r²SCAN run on Th2AsN2 (I4/mmm), at 2 GPa finished: cell volume per atom = 20.5 Å³/atom
MS2 run on Mg3CdZn2S6 (P3m1, No. 156) finished: me* = 0.22 mₑ
PBEsol run on ordered EuCd0.5Zn0.5 (P4/mmm, No. 123), at 2 GPa finished: magnetization M = 3.49 Bohr magnetons per atom
PBEsol run on HfGeSi4N8 (F-43m, No. 216) finished: me* = 0.31 mₑ
SevenNet-0 (machine-learned potential) run on TlGaBi2 (P4/mmm, No. 123) finished: lowest optical phonon frequency at Γ (imaginary shown as negative) = -57.95 cm⁻¹
r2SCANh run on CaMgAsBr (Pmm2), at 2 GPa finished: calculated bandgap energy = 0.27 eV
PBEsol+U run on MgCrO4 (Cmcm) finished: calculated lowest direct bandgap = 2.601 eV
r²SCAN run on L21 LaAg2In, +1.5% biaxial strain in the (110) plane finished: crystal density = 8.242 g/cm^3, mean NN distance = 3.086 Å, minimum distance from In to its nearest neighbors = 3.072 Å, maximum first-shell bond length around indium = 3.193 Å, strain perpendicular to the (110) plane = -1.639 %
PBE run on CrMoN2 (R-3m, No. 166), on the lattice of TiMoN2 finished: magnetization M = 0.68 Bohr magnetons per atom
GFN1-xTB (tight binding) run on GeSi11 (Cm, No. 8), +3.6% biaxial strain in the (001) plane, other dimensions held finished: directional harmonic mean hole mass ⟨1/mh*⟩⁻¹ = 0.293 mₑ, strain energy per atom = 29.71 meV atom⁻¹, average in-plane stress (tensile positive) = 5.224 GPa
r2SCAN+rVV10+SOC run on Zr3Ta3Al2C4 (P3m1, No. 156) (remark: doubtful: it includes the strain energy of another functional's geometry) finished: formation enthalpy = -0.78 eV/atom
PBE run on CuZr (Pm-3m), +3% biaxial strain in the (111) plane, other dimensions held (remark: doubtful) finished: average DOS within approximately ±0.2 eV of the Fermi level = 1.230 states/eV per atom
PBE0 run on TiSe2O6 (P21/c, No. 14), -0.8% biaxial strain in the (001) plane finished: calculated bandgap energy = 4.67 eV
MACE-MPA-0 (machine-learned potential) run on barium peroxide (BaO2) (I41/amd, No. 141) finished: formation enthalpy = -1.24 eV/atom [experimental value: BaO2 (I4/mmm): formation enthalpy -629.7 kJ/mol (298 K)]
PBE run on HfNbCSi (R3m, No. 160) finished: formation enthalpy = -0.58 eV/atom
PBE run on ordered TaSi0.5Ge0.5 (Pmm2, No. 25) finished: lowest optical phonon frequency at Γ (imaginary shown as negative) = 122.0 cm⁻¹
SCAN run on BaPbZr2O6 (Amm2), at 9 GPa finished: calculated lowest direct bandgap = 4.278 eV
PBEsol run on CsSbP2O8 (P-3, No. 147) finished: unit-cell parameter a = 4.853 Å, unit-cell parameter c = 9.208 Å, crystal density = 3.931 g/cm^3, mean NN distance = 1.706 Å, minimum distance from Cs to its nearest neighbors = 3.116 Å, maximum first-shell bond length around cesium = 3.116 Å [experimental value: a = 4.825, c = 9.226 Å (293 K, diffraction)]
PET-OMat-S (machine-learned potential) run on In7P4As3 (R3m, No. 160) finished: cell volume per atom = 27.8 Å³/atom
PBEsol run on LaYAl2O6 (R32), +2.4% biaxial strain in the (0001) plane (remark: without LO-TO splitting) finished: top zone-centre optical mode = 709 cm⁻¹
HSE06 run on germanium monotelluride (GeTe) (P63/mmc, No. 194) finished: calculated bandgap energy = 0.00 eV [experimental value: GeTe (R3m): optical gap 0.8 eV (crystalline, approximate absorption edge, probably Burstein-shifted above the true gap)]
PBEsol run on MgTiH3 (Cmcm, No. 63) finished: cell volume per atom = 8.8 Å³/atom
r²SCAN run on Mg2Pb (Fm-3m), +1.5% biaxial strain in the (001) plane finished: strain energy per atom = 3.187 meV atom⁻¹, average in-plane stress (tensile positive) = 1.231 GPa
r2SCAN+rVV10 run on Pb2BiNbO6 (Pmm2), at 2 GPa finished: cell volume per atom = 16.0 Å³/atom
r²SCAN run on tantalum mononitride (TaN) (P63mc, No. 186) (remark: doubtful) finished: mean Fermi velocity ⟨vF⟩ = 2.591 10⁵ m/s
PBE run on MgBiSbSe4 (C2/m, No. 12), +1% uniaxial strain along [100] finished: cell volume per atom = 28.4 Å³/atom
PET-OMat-S (machine-learned potential) run on TaW (Cmmm, No. 65), +1.2% biaxial strain in the (001) plane (remark: without LO-TO splitting) finished: top zone-centre optical mode = 182 cm⁻¹
PET-OMAD-S (machine-learned potential) run on In2Al2AsSb3 (Pmm2, No. 25), +1.6% biaxial strain in the (100) plane, other dimensions held finished: lowest optical phonon frequency at Γ (imaginary shown as negative) = 42.57 cm⁻¹
rev-vdW-DF2 run on WSe2, sheet finished: vacuum work function = 5.17 eV
MACE-MPA-0 (machine-learned potential) run on ordered In0.75Ga0.25Te (I-42m, No. 121) (remark: without LO-TO splitting) finished: top zone-centre optical mode = 194 cm⁻¹
PBEsol run on VWCN (P3m1, No. 156) finished: cell volume per atom = 9.5 Å³/atom
MACE-MPA-0 (machine-learned potential) run on MnFePt2Ni4 (C2/m, No. 12), +0.75% uniaxial strain along [001] finished: strain energy per atom = 0.562 meV atom⁻¹, uniaxial stress (tension positive) = 1.864 GPa